At the r2SCAN meta-GGA level, sederholmite (NiSe) shows a volume of 16 Å³ per atom. In the lab, it shows a volume of 15.51 Å³/atom (diffraction).